Computed values

[PBEsol] CuPt-ordered InGaSb2, Zn replacing Ga (ZnGa), -1.5% biaxial strain in the (0001) plane (cubic {111}), 1 in 7 substituted: calculated occupied-unoccupied gap = 0.000 eV
[SevenNet-0 (machine-learned potential)] TiMoN (space group P3m1, No. 156), neutral N-site vacancy (VN), 27-atom cell, chemical potentials of the pure elements: energy of formation = 2.66 eV
[PBEsol] orthorhombic GeS (space group Pnma), sheet, 2 layers: E_vac − E_VBM = 4.94 eV; vs measured: GeS (orthorhombic (GeS-type, Pnma)): ionisation energy = 5.7 eV (photoemission)
[r2SCAN] NbWMo (space group P3m1, No. 156), Zr replacing Nb (ZrNb), 1/9 substitution: a-axis length = 4.530 Å, lattice constant c = 2.784 Å, average nearest-neighbor distance at the 8-coordinate dopant site = 2.813 Å, relative variation of the volume per atom = 0.620 %